Within DFT-r2SCAN, K2NaScO3 in Cmme is found to have an atomic volume of 17.8 Å³/atom.
Within DFT (LDA), Ti5Fe3Rh5Sn5 in I-4m2 is found to have an atomic volume of 15.5 Å³/atom.
Sc2Si in Pmma was studied in DFT-r2SCAN, where its atomic volume equals 20.4 Å³/atom.
LaSe2 in P4/nmm was studied in r²SCAN+rVV10, where its atomic volume equals 25.6 Å³/atom.
VRu2B in P2_1/m was studied in DFT-r2SCAN, where its atomic volume equals 11.3 Å³/atom.
Within r²SCAN+U+rVV10, AgMnSbO4F2 in P2_1/c is found to have an atomic volume of 12.0 Å³/atom.
V9In2Bi in P-3c1 was studied in DFT-r2SCAN, where its atomic volume equals 16.3 Å³/atom.
Within DFT-r2SCAN, LaGa2 in I4_1/amd (no spin) is found to have an atomic volume of 23.8 Å³/atom. In experiments on LaGa2 (P6/mmm), the volume is 23.79 Å³/atom (diffraction).
Within r²SCAN+rVV10, CsZr3F13 in R-3m is found to have an atomic volume of 14.7 Å³/atom.
Cu3P2 in P2_1/c (no spin) was studied in r²SCAN+rVV10, where its atomic volume equals 13.5 Å³/atom.
V4Si in P4_2/m was studied in DFT-r2SCAN, where its atomic volume equals 12.9 Å³/atom.
Within r²SCAN+rVV10, GdNbSiN4 in C2/c is found to have an atomic volume of 13.6 Å³/atom.
GeSb4Se4 in P-3m1 was studied in r²SCAN+D4, where its atomic volume equals 27.5 Å³/atom.
Within DFT-r2SCAN, La3V6Ge5 in P2/m is found to have an atomic volume of 19.8 Å³/atom.
Co2MnO5(OH) in P1 was studied in DFT-r2SCAN, where its atomic volume equals 9.6 Å³/atom.
Within r²SCAN+rVV10, Ir3BSb in P-1 is found to have an atomic volume of 15.6 Å³/atom.
CuMnFeO3 in P2_1/m was studied in DFT-r2SCAN, where its atomic volume equals 11.3 Å³/atom.
MoPO4 in Imma was studied in r²SCAN+U, where its atomic volume equals 13.7 Å³/atom.
Within DFT-PBEsol, Nb3V2Te4 in C2/m is found to have an atomic volume of 20.2 Å³/atom.
SrMnGeO5 in Pbam was studied in r²SCAN+U, where its atomic volume equals 11.6 Å³/atom.
SrCrSnAs2 in Pbcm was studied in DFT-r2SCAN, where its atomic volume equals 24.0 Å³/atom.
Within DFT-PBEsol, Hf3Ti2Co2Pd13 in P4/mmm is found to have an atomic volume of 14.7 Å³/atom.
TiV2O4 in Pnma was studied in r²SCAN+U, where its atomic volume equals 11.5 Å³/atom.
W4Si3 in P4mm was studied in DFT-r2SCAN, where its atomic volume equals 14.3 Å³/atom.